First-principles data

Crystal; Space group; System; Functional; Remark; Calculated E_gap [eV]; experiment
Ga3Al2As5; Imm2; (100) surface, 4.1 Å film; DFT (LDA); -; 1.77; Al0.40Ga0.60As (alloy, F-43m): band gap = 1.92 eV (film, 296 K, band-edge photoluminescence peak energy, composition by AES)
Al2NP; R3m; (11-20) surface, 3.5 Å film; DFT-PBE; -; 2.62; -
Ti3Pb (0001); P63/mmc, no. 194; 9.5 Å film; DFT-PBE; -; 0.00; -
ordered In0.75Ga0.25P; Pm, no. 6; -; GW (G0W0 from PBEsol); -; 1.20; In0.75Ga0.25P (P63mc): band gap = 1.6 eV (nanostructure, 10 K, photoluminescence assigned to band-to-band emission)
ordered GaAs0.5Sb0.5 (010); Pmc21, no. 26; 7.3 Å film; vdW-DF-cx; -; 0.45; bulk GaAs0.5Sb0.5 (alloy, F-43m): band gap = 0.81 eV
Ba4Y2ScInSe10; Cm, no. 8; -; DFT-r2SCAN; -; 1.89; -
Cs2SnPbCl3Br3; Pm, no. 6; -; DFT-PBE; -; 1.43; -
ordered Sn0.25Ge0.5Si0.25; I212121, no. 24; -; HSE03; -; 0.59; -
CoNi (001); Fd-3m, no. 227; 5.2 Å film; DFT-PBEsol; -; 0.00; -
dilithium oxide; Fm-3m, no. 225; -; DFT-PBE; -; 4.96; band gap = 8.0 eV
AgCuAl2 (110); P4mm, no. 99; 6.0 Å film; DFT (LDA); -; 0.00; -
ordered ZnS0.5Se0.5; P3m1, no. 156; -; HSE06@PBE; -; 2.42; -
SnGe5 (010); Imm2, no. 44; 18.5 Å film, hydrogen-capped; DFT-r2SCAN; -; 0.39; -
beryllium difluoride; P6222, no. 180; -; HSE06@PBE; -; 10.40; -
LaCd4; Fmmm; -; DFT-PBEsol; -; 0.00; -
Sn2Ge4Se3Te3 (010); Cm, no. 8; 18.8 Å film; DFT-r2SCAN; -; 0.44; -
ordered AlP0.5Sb0.5; Cm, no. 8; -; HSE06@PBE; -; 1.50; -
Zr4N4Cl3I; -; freestanding sheet; DFT-PBE; -; 1.84; -
chromous fluoride (001); P21/c, no. 14; 4.7 Å film; DFT-PBEsol; -; 0.00; -
MgZrRuIn (110); P4mm, no. 99; 4.6 Å film; DFT-PBEsol; -; 0.00; -
rhombohedral bismuth(III) iodide; -; freestanding sheet, 1 layer; HSE06+D3(BJ); doubtful: the k-points may have missed a band edge, or a crossing of bands; 3.31; BiI3 (6-layer polytype, R-3): band gap = 2.8 eV (film, 1 layer, scanning tunnelling spectroscopy)
InCrFe2O4Cl4; -; freestanding sheet; RPBE; not the ground state; 0.00; -
MoW5; Cmmm, no. 65; -; DFT (LDA); -; 0.00; -
GaAl4PSb4 (11-20); R3m, no. 160; 6.4 Å film; DFT-PBEsol; doubtful: the gap is so narrow that the bands may be crossed or inverted; 0.02; -